At the B3LYP level, Sr2InNbO6 in P21/c (remark: of the electrons alone, at long wavelengths) shows a refractive index of 2.03 and a birefringence Δn of 0.00799.
According to PBE0, cubic nickel(II) oxide has a highest zone-centre mode frequency (LO/TO splitting included) of 593 cm⁻¹ and a LO phonon frequency at Γ of 593 cm⁻¹. In experiments on it, the zone-centre LO phonon is 560 cm⁻¹ (NaCl-type, 298 K, black NiO, cation deficient, infrared).
According to RPBE, BaMgF4 in Cmc21 has a volume of 16.1 Å³/atom. Experimentally, it has a volume of 14.47 Å³/atom (150 K, diffraction).
According to BEEF-vdW, monoclinic chromium difluoride (CrF2) in P21/c, monoclinic has a site-resolved spin magnetic moment of Cr of 3.13 Bohr magnetons. Experimentally, it has an ordered moment of 3.96 μB (distorted rutile, for Cr).
At the rVV10 level, monoclinic BiVO2(SeO3)2 in P21/c, monoclinic shows a calculated band-gap energy of 2.14 eV.
According to optB88-vdW, monoclinic indium niobate (InNbO4) in P2/c, monoclinic has a shear modulus of a randomly oriented polycrystal of 63.2 GPa, an isotropic Young's modulus of 168 GPa, an isotropic Poisson's ratio of 0.332, an elastic stiffness coefficient c11 of 242 GPa, an elastic stiffness coefficient c12 of 139 GPa and an elastic stiffness coefficient c13 of 140 GPa.
At the r2SCAN-L level, CdSb-type zinc monoantimonide shows a volume of 24.0 Å³/atom. In experiments on it, the volume is 24.41 Å³/atom (diffraction).
According to G₀W₀@r2SCAN, RbAuI3 in C2/m (on the r2SCAN+rVV10 structure) has a calculated min. direct gap of 1.08 eV.
At the SCAN level, tetragonal Ru2Ge3 shows a volume of 15.0 Å³/atom. When Ru2Ge3 (P-4c2) is measured, the volume is 14.76 Å³/atom (diffraction).
According to revPBE, rocksalt potassium bromide in Fm-3m, cubic has an ε_∞ of 2.36. In the lab, KBr (Fm-3m) shows an electronic permittivity of 2.33 (NaCl type).
According to DFT-LDA, RbAg2SbS4 in P3221 has an E_form of -0.39 eV/atom.
At the vdW-DF3-opt2 level, monoclinic Zn2MoO4(TeO3) in P21, monoclinic shows an a of 5.174 Å, a unit cell dimension b of 8.415 Å, a c lattice constant of 7.250 Å and an angle between the a and c axes of 99.41 °.